First-principles data

ZrNb2Ge6 [C222, orthorhombic] by linear response in r2SCAN -> electron-phonon coupling λ 0.25
hexagonal MgB2 by linear response in r2SCAN -> electron-phonon coupling λ 0.67 [lab value: electron–phonon coupling constant = 0.89 (polycrystal, 87.7% dense, by McMillan's formula, McMillan formula with Tc = 39 K)]